First-principles data

SbBN2 in R3m, (11-20) surface, 7.2 Å film by PBEsol (remark: doubtful: the cells may differ in a second way, such as a distortion that only some of them made, so their differences needn't come from the stated change) -> ionization potential (IP) 4.43 eV
InAlGa2S6 in Cm, #8, (010) face, 3.7 Å thick film by PW91 -> ionization potential (IP) 5.46 eV
SnPb3Se2Te2 in C2/m, #12, (100) face, 21.6 Å thick film by vdW-DF-C09 -> ionization potential (IP) 3.88 eV
W2Te3S, 2D form by WC (remark: doubtful) -> ionization potential (IP) 4.65 eV
CdZnAsI in R3m, #160, (11-20) face, 4.4 Å thick film by PBE -> ionization potential (IP) 5.61 eV
ilmenite-type MgSiO3, (0001) face, 4.6 Å thick film by PBEsol+D3 -> ionization potential (IP) 4.37 eV
CdAs in Pbca, #61, (001) face, 12.2 Å thick film by PBE+D4 -> ionization potential (IP) 4.40 eV
Si4H, sheet, with F for the outermost H by PBEsol -> ionization potential (IP) 6.37 eV
Mo2SSe3 in P2/m, #10, 2D form, 1-layer by r²SCAN+D3(BJ) (remark: doubtful) -> ionization potential (IP) 5.83 eV
Mo2TeSSe2, 2D form by LDA -> ionization potential (IP) 5.48 eV
orthorhombic GeS, 2D form, 3-layer slab by HSE06@PBE -> ionization potential (IP) 5.29 eV; vs observed: GeS (orthorhombic (GeS-type, Pnma)): ionisation energy 5.7 eV (photoemission)
WMoSTe3 in Cm, sheet, 3 layers by r²SCAN+rVV10 (remark: doubtful) -> ionization potential (IP) 5.28 eV
GaBO2S in Ima2, (010) surface, 9.0 Å film by PBE -> ionization potential (IP) 6.24 eV
Ga3AlN3P in Cm, (010) surface, 8.3 Å film by rev-vdW-DF2 -> ionization potential (IP) 5.25 eV
SnSiO4 in P2_12_12, #18, (010) face, 9.8 Å thick film by r²SCAN+rVV10 -> ionization potential (IP) 7.40 eV
BiAs in R3m, #160, (11-20) face, 12.6 Å thick film by PBE -> ionization potential (IP) 4.49 eV
BaZnO2 in P3121, (10-10) surface, 11.9 Å film by vdW-DF-C09 -> ionization potential (IP) 3.66 eV
Si, (111) face, slab thickness 12.6 Å, H-passivated by WC -> ionization potential (IP) 4.76 eV
GeSiO4 in C2221, (110) surface, 15.2 Å film by HSE06 -> ionization potential (IP) 9.59 eV
InGaSeTe, 2D form by PBE (remark: doubtful) -> ionization potential (IP) 5.05 eV
alpha-GeSe in Pnma, sheet, 2 layers by optB86b-vdW -> ionization potential (IP) 4.67 eV; vs observed: GeSe (orthorhombic (GeS-type, Pnma)): ionisation energy 5.47 eV (photoemission)
BiInSe3 in R3m, sheet, 3 layers by r²SCAN+D4 (remark: doubtful) -> ionization potential (IP) 6.35 eV
Sn2S3Se in Pmc2_1, #26, 2D form, 2-layer slab by optB88-vdW (remark: doubtful) -> ionization potential (IP) 6.66 eV
strontianite (SrCO3), (001) face, 8.4 Å thick film by PBEsol+D3(BJ) -> ionization potential (IP) 4.06 eV